| Compound | Symmetry | System | Theory | Remark | Result | experiment |
|---|---|---|---|---|---|---|
| trigonal AlGaNP(11-20) | #156 | 7.0 Å thick film | HSE03 | - | calculated band gap 1.9 eV | - |
| orthorhombic Pd3Pt2(110) | #71 | 9.1 Å thick film | PBEsol | - | work function 5.5 eV | - |
| rhombohedral indium(III) sulfide(0001) | #167 | 8.7 Å thick film | HSE06@PBE | - | ionization potential 7.4 eV | - |
| alpha-PbO2-type SnO2 | Pbcn | (001) surface, 10.6 Å film | PBE | - | calculated smallest direct gap 0.484 eV | SnO2 (Pbcn): band gap = 3.74 eV (film, optical transmission) |
| orthorhombic SnPb3O4 | #25 | two-dimensional structure, 2L | rev-vdW-DF2 | doubtful | ionization potential 4.9 eV | - |
| orthorhombic WTiHf2Si8 | #21 | - | SCAN | - | density of states within about 0.4 eV of the Fermi level 0.288 states/eV per atom | - |
| rhombohedral BiSbSe2Te | #160 | - | LDA | - | volume 28 Å³/atom | - |
| hexagonal MoSnS4 | #187 | neutral interstitial Sn, supercell size: 24 atoms | HSE06 | doubtful | net spin moment of the cell 0.500 μB; largest spin moment on one atom 0.109 μB | - |